| Crystal | Symmetry | Method | Result | measured |
|---|---|---|---|---|
| magnesium selenide (MgSe) | P6_3/mmc | hybrid DFT (HSE06) | calculated minimum direct band gap 2.92 eV | MgSe (zinc blende, F-43m): band gap = 4.05 eV (300 K) |
| Hf3ZrO8 | P-1 | hybrid DFT (HSE06) | calculated minimum direct band gap 5.61 eV | - |
| RbTlPdI4 | P4/mmm | hybrid DFT (HSE06) | calculated minimum direct band gap 1.69 eV; calculated Eg (with SOC) 1.48 eV | - |
| iodargyrite (silver monoiodide) | - | hybrid DFT (HSE06) | calculated minimum direct band gap 2.53 eV; calculated Eg (with SOC) 2.26 eV | band gap = 2.8 eV (wurtzite, 300 K), band gap = 2.8 eV |
| LiSr2SiH | P6_3/mmc | HSEsol | calculated minimum direct band gap 1.12 eV; mass density 3.10 g/cc; energy relative to competing phases 99 meV per atom | - |
| Bi2Ge3Te6 | C2/m | r2SCAN+D4 | calculated minimum direct band gap 0.64 eV | Bi2Ge3Te6 (R-3m): band gap = 0.24 eV (0 K, intrinsic conductivity against temperature) |
| RaBaCuScO3Te | P4/nmm | hybrid DFT (HSE06) | calculated minimum direct band gap 2.08 eV; calculated Eg (with SOC) 1.81 eV | - |
| copper(II) metavanadate (CuV2O6) | P-1 | hybrid DFT (HSE06) | calculated minimum direct band gap 3.79 eV; mass density 3.67 g/cc; energy relative to competing phases 2 meV per atom | - |
| Sc3Ga5O12 | P2_1/m | hybrid DFT (HSE06) | calculated minimum direct band gap 4.75 eV; calculated Eg (with SOC) 4.75 eV; mass density 4.89 g/cc; energy relative to competing phases 4 meV per atom | - |
| strontium zincate (SrZnO2) | Pnma | hybrid DFT (HSE06) | calculated minimum direct band gap 3.85 eV; mass density 5.57 g/cc; energy relative to competing phases 0 meV per atom | SrZnO2 (Pnma): band gap = 3.95 eV (nanostructure, optical absorption edge) |
| Cs2ZrTi3O9 | P63/m | hybrid DFT (HSE06) | calculated minimum direct band gap 5.66 eV | - |
| Na2MgB4C4 | P2/c | hybrid DFT (HSE06) | calculated minimum direct band gap 2.00 eV | - |
| Zn4O(BO3)2 | F4_132 | hybrid DFT (HSE06) | calculated minimum direct band gap 3.81 eV | - |
| In3P6N13 | R3m | hybrid DFT (HSE06) | calculated minimum direct band gap 3.95 eV; calculated Eg (with SOC) 3.87 eV | - |
| NaY2Al7C7 | P6_3/mmc | DFT (r2SCAN) | calculated minimum direct band gap 1.30 eV | - |
| Ba4Sr3Y5Al3SiO18N2 | Pm | hybrid DFT (HSE06) | calculated minimum direct band gap 3.84 eV; calculated Eg (with SOC) 3.84 eV | - |